According to PET-OMat-S (machine-learned potential), the (1 0 0) facet of LaNiBN in P4/nmm (3.8 Å thick) has an E$_{surf}$ of 1.30 J/m^2.

At the PBEsol level, the (110) surface of Mg3ZnO4 in P4/mmm (10.6 Å film) shows a mean NN distance of 2.098 Å, a slab thickness between the outermost nuclei of 8.617 Å and a minimum nearest-neighbour distance of 2.077 Å.

At the PET-OMat-S (machine-learned potential) level, CdSe in P63/mmc shows a mean atomic volume of 24.1 Å3/atom. When CdSe (P63mc) is measured, the volume is 28.05 Å³/atom (diffraction).

According to HSE06, the (0 0 1) facet of aluminium orthophosphate in P2$_1$ (9.0 Å thick) has an ionization energy of 9.07 eV.

At the PBEsol level, ordered Mg$_{0.375}$Zn$_{0.625}$O in P3m1 shows a calculated widest band gap in the vicinity of the Fermi level of 1.268 eV and a calculated occupied-unoccupied gap of 1.268 eV.

At the PBEsol level, a 2D sheet of orthorhombic germanium(II) sulfide in Pnma (3-layer-thick film) shows a CBM depth below vacuum of 3.62 eV. In experiments on GeS (Pnma), the electron affinity is 4.11 eV (photoemission ionisation energy minus band gap).

According to HSE06@PBE, the (110) surface of zinc-blende GaP in F-43m (3.9 Å film) has an ionization energy of 6.07 eV. Measurements on it find an ionisation energy of 5.98 eV (single crystal, (110) face, 1x1 surface).

According to PBE, Cu in Fm-3m has a DOS near E$_F$ (about ±0.4 eV) of 0.334 states/eV per atom, a Drude plasma energy ħω_p averaged over directions of 8.928 eV and a directionally averaged resistivity–mean free path product of 6.764 10⁻¹⁶ Ω m². Measurements on it find a plasma energy of 8.4 eV (300 K, infrared Drude fit).

At the revPBE level, a neutral B monovacancy (V$_{\mathrm{B}}$) in KBBF (KBe$_2$BO$_3$F$_2$) (36-atom simulation cell, with respect to the elemental phases) (remark: doubtful: it includes the strain energy of another functional's geometry) shows a formation energy of 11.22 eV.

According to PBE+D3(BJ), LuLaTe$_6$ in Amm2 has a heat of formation of -0.96 eV per atom.

At the PBEsol level, the (1 1 0) facet of ordered PtGe$_{0.5}$Si$_{0.5}$ in P4mm (4.9 Å thick) shows a DOS near E$_F$ (about ±0.2 eV) of 0.177 states/eV per atom.

At the PBE0@PBE level, a 2D sheet of SnPb$_3$O$_4$ in I4mm (3-layer-thick film) shows a calculated bandgap energy of 2.38 eV.

At the MS2 level, a neutral Cu interstitial in GaF3 in R-3c (32-atom cell) shows a calculated occupied-unoccupied gap of 0.000 eV.

At the LDA level, the (11$\bar{2}$0) facet of NaYAsBr in R3m (4.1 Å thick) shows a mean NN distance of 2.719 Å, a slab thickness between the outermost nuclei of 2.358 Å and a minimum nearest-neighbour distance of 2.627 Å.

According to r2SCAN, the (1 0 0) facet of In$_4$GaP$_2$As$_3$ in Imm2 (8.5 Å thick) has an ionization energy of 5.24 eV.

At the r2SCAN level, C substituting for N (next to 6 Ti) in ZrTi3Nb2N6 in P4/mmm (16.7% C) shows a DOS near E$_F$ (about ±0.4 eV) of 0.389 states/eV per atom.